Relaxed structures from a DFT study of GaAs (F-43m) with Tl on 3.12% of the Ga sites (6.9×10²⁰ cm⁻³); periodic array of neutral dopants, at the undoped r2SCAN lattice

They can include metastable forms, forms that only their symmetry keeps from distorting, and reference structures, such as a clean host or a free molecule. Many lattices were held, and may come from another functional.

A doped cell (32 As, 31 Ga and 1 Tl atoms), relaxed in r2SCAN on the undoped crystal's lattice:
64
Lattice="11.336 0 0 0 11.336 0 0 0 11.336" pbc="T T T"
Ga 2.863 2.86 0.002
Ga 0.002 5.666 -0.001
Ga 5.669 5.666 -0.001
Ga 8.474 8.47 0.002
As 7.085 1.415 1.414
As 9.919 4.248 1.415
As 4.268 4.266 1.421
As 1.417 7.084 1.416
As 7.069 7.066 1.422
As 4.251 9.918 1.417
As 1.517 1.513 1.515
As 9.821 9.818 1.514
Ga 5.672 2.833 2.833
Ga 2.836 5.67 2.834
Ga 8.503 5.663 2.834
Ga 5.666 8.5 2.835
Ga 2.863 0 2.863
Ga 0 2.86 2.86
Ga -0.001 8.472 2.862
Ga 8.474 11.333 2.858
As 9.92 1.415 4.248
As 7.088 4.247 4.249
As 1.418 9.917 4.25
As 4.267 1.421 4.266
As 1.421 4.265 4.263
As 4.254 7.082 4.251
As 9.915 7.068 4.266
As 7.071 9.914 4.264
Ga 5.67 -0.001 5.666
Ga 2.834 2.834 5.668
Ga 8.504 2.831 5.665
Ga 0.002 5.667 5.666
Ga 5.674 5.665 5.667
Ga 2.837 8.499 5.665
Ga 8.503 8.501 5.669
Ga 0.001 11.334 5.665
As 1.417 1.416 7.084
As 7.072 1.418 7.069
As 4.253 4.248 7.082
As 9.916 4.266 7.068
As 1.426 7.065 7.069
As 7.087 7.085 7.084
As 4.27 9.912 7.067
As 9.922 9.917 7.084
Ga 5.667 2.833 8.499
Ga 11.335 2.86 8.472
Ga 2.838 5.659 8.502
Ga 8.504 5.671 8.499
Ga 0.006 8.471 8.472
Ga 5.672 8.498 8.501
Ga 2.865 11.334 8.47
Ga 8.475 11.332 8.473
As 9.82 1.513 9.818
As 1.519 9.82 9.819
As 4.251 1.417 9.918
As 1.417 4.247 9.919
As 7.07 4.266 9.912
As 4.267 7.067 9.913
As 9.921 7.085 9.918
As 7.087 9.916 9.92
Ga 8.472 2.861 11.332
Ga 2.864 8.472 11.334
Tl 0.001 11.334 11.333
Ga 5.668 11.334 11.333
